Calculated properties

Within PET-OMat-S (machine-learned potential), Ta3Nb2CrC6 [P3m1] is found to have an atomic volume of 10.9 Å3/atom.
Within DFT-HSE06, TaNb7 [Immm] is found to have an atomic volume of 17.9 Å3/atom.
CoAu5 [P4/mmm] (biaxially strained by -0.75% in the (001) plane) was studied in EAM (force field), where its atomic volume equals 15.9 Å3/atom.
Within CHGNet 0.3.0 (machine-learned potential), rock-salt ZrN is found to have an atomic volume of 12.3 Å3/atom. As measured, ZrN (Fm-3m) has a volume of 11.99 Å³/atom (diffraction).
V3Ru2 [P4/mmm] (-1% biaxial strain in the (110) plane) was studied in DFT-PBEsol, where its atomic volume equals 12.9 Å3/atom.
Within DFT (LDA), SnIBr2 [C2/m] is found to have an atomic volume of 35.7 Å3/atom.
CIN [R3m] (at 4 GPa) was studied in HSE06+D3, where its atomic volume equals 20.7 Å3/atom.
Within MACE-MPA-0 (machine-learned potential), Ag2CoSnS4 [I-4] (biaxially strained by +1% in the (001) plane) is found to have an atomic volume of 22.9 Å3/atom.
Ti3V2 [R-3m] was studied in DFT-PBEsol, where its atomic volume equals 15.0 Å3/atom.
Sn3Si4C5 [P3m1] was studied in DFT-r2SCAN, where its atomic volume equals 15.6 Å3/atom.
Within DFT-r2SCAN, cubic Laves phase TiCr2 (+2.4% uniaxial deformation along [111]) is found to have an atomic volume of 13.3 Å3/atom. Measurements on unstrained TiCr2 (P63/mmc) find a volume of 14.05 Å³/atom (diffraction).
Mn2FeCoC4 [I-4] (-3.6% uniaxial deformation along [001]) was studied in DFT-PBEsol, where its atomic volume equals 9.4 Å3/atom.
MgHf3N [Pm-3m] was studied in DFT (LDA), where its atomic volume equals 16.8 Å3/atom.
RhCo2Cu2Al [Imm2] was studied in DFT-PBEsol, where its atomic volume equals 12.0 Å3/atom.
YTa7O19 [P-6c2] (+0.5% biaxial strain in the (0001) plane) was studied in DFT-PBEsol, where its atomic volume equals 12.3 Å3/atom.
Within DFT-PBEsol, YMn3Ga9 [C2/m] (+1.5% uniaxial deformation along [001]) is found to have an atomic volume of 15.1 Å3/atom.
Within AM05, Ni5GaP [P4/mmm] is found to have an atomic volume of 11.2 Å3/atom.
Nb2S5 [Pmma] was studied in MACE-MPA-0 (machine-learned potential), where its atomic volume equals 22.8 Å3/atom.
Within DFT-PBEsol, MnFeIr2Co2In2 [P-4m2] (P-4m2 site ordering, fraction of unlike pairs = 67%) is found to have an atomic volume of 14.1 Å3/atom.
Within DFT-HSE06, Sc2S2Te [Immm] (-1.5% biaxial strain in the (001) plane) is found to have an atomic volume of 24.7 Å3/atom.
SrGe2Te3 [Immm] was studied in DFT (LDA), where its atomic volume equals 28.6 Å3/atom.
Within DFT-PBEsol, Cs3RhCl6 [R-3] is found to have an atomic volume of 32.7 Å3/atom.
Within MACE-MPA-0 (machine-learned potential), Hg3ZnS3Te [Pm] is found to have an atomic volume of 27.6 Å3/atom.
Within MEAM (force field), body-centered cubic Pb (+0.5% uniaxial deformation along [001]) is found to have an atomic volume of 27.7 Å3/atom. Measurements on unstrained Pb (Fm-3m) find a volume of 30.32 Å³/atom (diffraction).